DFT results

crystal & space group & case & observed & functional & remark & result \\
\hline
Rb$_{2}$NaIrO$_{6}$ & Fm$\bar{3}$m & - & - & MS0 & - & theoretical smallest direct gap 0.562 eV \\
LiTiPdGa & F$\bar{4}$3m & - & - & GGA-PBEsol & - & formation energy -0.60 eV per atom \\
PbMnF$_{6}$ & R$\bar{3}$ & - & - & HSE06 hybrid DFT & doubtful & electron effective mass 1.04 electron masses \\
orthorhombic cesium lead bromide & - & +2.4% uniaxial strain parallel to [100] & unstrained CsPbBr3 (Pnma): volume 39.66 Å³/atom (293 K, diffraction) & GGA-PBEsol & - & volume 37.0 Å³ per atom \\
Ga$_{3}$AlN$_{3}$Sb & Cm & - & - & r2SCAN meta-GGA & - & density 5.712 g/cm³; mean distance to the nearest neighbour 2.029 Å; lattice constant a 7.064 Å; lattice constant b 6.989 Å; lattice constant c 5.851 Å; β of the conventional cell 126.4 ° \\
V$_{2}$Ti$_{2}$CN & Pm & - & - & HSE06 hybrid DFT & doubtful: it includes the strain energy of another functional's geometry & formation energy -0.97 eV per atom \\
TiSnPtS6 & R3 & +2.4% biaxial strain in the (0001) plane, other dimensions held & - & HSE06+D3(BJ) & - & lowest optical phonon at the zone centre (negative if imaginary) 39.11 cm⁻¹ \\
Cd6Zn2SSe7 & P3m1 & - & - & MACE-MPA-0 (machine-learned potential) & - & lowest optical phonon at the zone centre (negative if imaginary) 17.26 cm⁻¹ \\
Ga2AlPSb2 & P3m1 & -1% biaxial strain in the (10-10) plane & - & PET-OMat-S (machine-learned potential) & - & volume 26.7 Å³ per atom \\
CdSnAsSb & R3m & +3% uniaxial strain parallel to [0001] & - & r2SCAN meta-GGA & - & volume 32.3 Å³ per atom \\
LaNi$_{2}$Ga & R$\bar{3}$m & cell parameters taken from LaNi$_{2}$Si & - & r2SCAN meta-GGA & - & phonon-limited resistivity at 300 K 28.6 μΩ cm \\
Mn2GaGe & Fm-3m & - & - & r2SCAN meta-GGA & - & magnetic moment 1.73 μB per atom \\
Ag$_{3}$Au$_{3}$Zn$_{4}$ & C2/m & - & - & SG4 & - & volume 15.5 Å³ per atom \\
ZrNiSi & P63mc & on the lattice of TiNiSi & - & SOGGA & - & density of states within about 0.2 eV of the Fermi level 0.272 states/eV per atom \\
Heusler HfPd$_{2}$Sn & Fm$\bar{3}$m & ε$_{biax}$ = +0.8% in the (001) plane & - & r2SCAN meta-GGA & - & volume 17.6 Å³ per atom \\
smithsonite (zinc carbonate) & R$\bar{3}$c & ε$_{biax}$ = -2% in the (11$\bar{2}$0) plane & - & PET-MAD-S 1.6 (machine-learned potential) & - & energy relative to the unstrained cell 5.297 meV/atom; mean in-plane stress, positive in tension -4.669 GPa \\
AgPbCl$_{3}$ & Pm & - & - & HSE06 hybrid DFT & - & highest zone-centre vibration of the computed cell 218.7 cm⁻¹ \\
NbIrCuAl & F$\bar{4}$3m & - & - & HISS & - & theoretical smallest direct gap 1.736 eV; shear modulus (Hill average) 58.41 GPa; Young's modulus (Hill average) 161.4 GPa; elastic constant C11 255.6 GPa; elastic constant C12 211.7 GPa; elastic constant C44 109.7 GPa \\
CoRh2In & Fm-3m & - & - & GGA-PBEsol & - & magnetic moment 0.75 μB per atom \\
Ca$_{2}$La$_{4}$Mn$_{2}$ON & I4/mmm & - & - & HSE06 hybrid DFT & - & magnetic moment 0.95 μB per atom \\
HfPtSi & Pnma & - & volume 15.91 Å³/atom (diffraction) & GGA-PBEsol & - & volume 15.7 Å³ per atom \\
In2Al2N3As & Cmm2 & - & - & MS2 & - & volume 15.4 Å³ per atom \\
HfTeSe & C2/m & +1.5% biaxial strain in the (100) plane & - & optB88-vdW & without LO-TO splitting & highest zone-center phonon 195 cm⁻¹ \\
La$_{2}$NiP$_{2}$ & I4/mmm & - & - & HSE06 hybrid DFT & - & volume 24.9 Å³ per atom \\